compound; space group; case; method; remark; result; lab value
Ni3S2; R32; (10-11) surface, 4.1 Å film; r2SCAN+rVV10; doubtful: it includes the strain energy of another functional's geometry; surface energy σ 1.1 J m-2; -
SnCd2Se3; P-3m1; Sb substitutional on Sn, 1 in 4; PBE; -; "unit-cell parameter a 4.149 Å; lattice constant c 10.04 Å; mean dopant–neighbour distance over the 6 closest atoms 2.933 Å; relative variation of the volume per atom 0.032 %"; -
(100)-oriented Cu2Sb-type manganese aluminum germanide surface; P4/nmm; 5.8 Å film; PBEsol; -; surface energy σ 1.7 J m-2; -
(100)-oriented NbVO4 surface; I-4m2; 7.7 Å film; RPBE; -; net spin moment 0.3 Bohr magnetons per atom; -
Ga6PN5; P31m; -; WC; doubtful: it includes the strain energy of another functional's geometry; excess enthalpy over a mechanical mixture of P3m1 GaP and P3m1 GaN 100.5 meV/atom; -
ordered Sc0.6Al0.1In0.3N; Pm; -; PET-MAD-S 1.6 (machine-learned potential); -; B0 200 GPa; -
WGeSn; C2/m; (100) surface, 8.6 Å film; r2SCAN; doubtful: it includes the strain energy of another functional's geometry; surface energy σ 1.1 J m-2; -
(100)-oriented Hf3Ge2 surface; P4/mbm; 3.5 Å film; PBEsol; -; density of states within about 0.2 eV of the Fermi energy 1.385 states/eV per atom; -
VIr3; I4/mmm; (100) surface, 5.7 Å film; r2SCAN; doubtful: it includes the strain energy of another functional's geometry; surface energy σ 3.4 J m-2; -
ordered Cd0.25Zn0.75O; P3m1; neutral Zn antisite on the Cd site, 32-atom cell, from the pure elements; LDA; doubtful: it includes the strain energy of another functional's geometry; defect formation enthalpy ΔHf -0.8 eV; -
(010)-oriented Ti2ZrN3 surface; Immm; 8.7 Å film; PBEsol; -; workfunction 2.7 eV; -
(311)-oriented cubic strontium difluoride surface; -; 13.9 Å film; PBEsol; doubtful: the cell's symmetry or starting geometry may have kept it from a lower structure; CBM depth below vacuum 1.4 eV; -
tungsten disulphide; P6_3/mmc; -; SCAN; -; theoretical band gap Eg 1.0 eV; band gap 1.4 eV (bulk, indirect)
ordered MoSeTe0.25S0.75; Cm; neutral Se antisite on the S site (site 3 of 3), 24-atom cell; PBE0@PBE; -; "theoretical maximum gap around the Fermi energy 1.699 eV; theoretical energy gap between occupied and unoccupied states 1.699 eV"; -
ordered YGa1.5Al1.5N4; Pm; -; PBE; -; conduction-band effective mass 0.26 m_e; -
beta-SnAg8Se6; -; Zn substitutional on Ag (site 3 of 5), 1 in 16; PBE; -; theoretical energy gap between occupied and unoccupied states 0.000 eV; -
Pt4Ru; I4/mmm; -; PBE; -; E_form 0.0 eV atom⁻¹; -
(100)-oriented CoIrSi2 surface; P2_1; 4.6 Å film; vdW-DF; -; CBM depth below vacuum 4.6 eV; -
MoNi3; Pmmn; -; PW91; -; density of states within about 0.2 eV of the Fermi energy 0.830 states/eV per atom; -
In3Ga2N5; Cm; -; PBE0@PBE; -; theoretical band gap Eg 1.7 eV; -
Cu2CsI3; Cmcm; neutral Cs self-interstitial, 24-atom cell, from the pure elements; PBE; -; defect formation enthalpy ΔHf 0.5 eV; -
ordered Hf0.5Zr0.25Ti0.25S2; P2/m; nanosheet, 3 layers; HSE06; -; CBM depth below vacuum 5.3 eV; -
ordered Ge2PBr0.5Cl0.5; -; Te substitutional on Cl in a sheet, 1 in 4; PW91; doubtful: it includes the strain energy of another functional's geometry; energy of substitution 1.7 eV; -
(001)-oriented NaCl-type lutetium monobismuthide surface; -; 12.3 Å film; LDA; doubtful: it includes the strain energy of another functional's geometry; surface energy σ 0.7 J m-2; -
ordered TiSnS2.5Se1.5; Pm; -; r2SCAN+rVV10; -; density of states within about 0.4 eV of the Fermi energy 0.201 states/eV per atom; -
MoSSe; Cm; -; PBE+D3(BJ); -; E_form -0.8 eV atom⁻¹; -
(100)-oriented tetragonal tungsten silicide surface; -; 4.8 Å film; PBE; -; density of states within about 0.2 eV of the Fermi energy 0.861 states/eV per atom; -
K; Im-3m; (111) surface, 10.6 Å film; PBE; -; "average nearest-neighbour interatomic distance 4.469 Å; distance between the top and bottom atomic planes of the slab 9.076 Å; shortest nearest-neighbor distance 4.417 Å"; -
rock-salt ScN; Fm-3m; (110) surface, 4.7 Å film; LDA; -; workfunction 3.7 eV; -
(110)-oriented Sb2AsS2 surface; C2/m; 7.3 Å film; revPBE+D3(BJ); -; E_vac − E_VBM 5.2 eV; -
(110)-oriented zinc blende cadmium(II) telluride surface; -; 13.9 Å film; HSE06; -; CBM depth below vacuum 3.7 eV; CdTe (F-43m): electron affinity 4.28 eV (p-type)
rock salt thorium monoarsenide; -; -; PBEsol; -; volume 26 Å³ per atom; volume 26.62 Å³/atom (diffraction)